HSE06 gives TiNbC (P3m1) (1 + 1 superlattice) a computed electronic band gap of 0.00 eV.

HSE06 gives Sc2RuLi (Fm-3m, no. 225) a computed electronic band gap of 0.00 eV.

HSE06 predicts that Li4CaPbP2H2 (C2/m, no. 12) (SL with (m, n) = (2, 2)) has a computed electronic band gap of 0.00 eV.

r2SCANh predicts that ordered Mo0.75W0.25Te0.5S0.5Se (Pm, no. 6) (SL with (m, n) = (4, 4)) has a computed electronic band gap of 1.04 eV.

MS2 predicts that CaCdO2 (P4/nmm, no. 129) (SL with (m, n) = (4, 4)) has a computed electronic band gap of 0.80 eV. In experiments on Cd0.5Ca0.5O (alloy, Fm-3m), the optical gap is 2.83 eV.

r2SCAN predicts that MoPt2-type VPt2 has a computed electronic band gap of 0.00 eV.

HSE06 gives Sr4AgAuO4F2 (C2/m) a computed electronic band gap of 3.98 eV.

optB86b-vdW predicts that TaRuGe (Pnma) has a computed electronic band gap of 0.00 eV.

HSE06 gives CoNi3S4 (P-43m, no. 215) (remark: doubtful) a computed electronic band gap of 0.00 eV.

PBEsol gives SrAlBi2 (P4/mmm, no. 123) a computed electronic band gap of 0.00 eV.

r2SCAN+D3(BJ) gives a 2D slab of scandium(III) selenide (Sc2Se3) a computed electronic band gap of 1.80 eV.

HSE06 gives K2AlInSb2 (P2/m) (2 + 2 superlattice) a computed electronic band gap of 0.69 eV.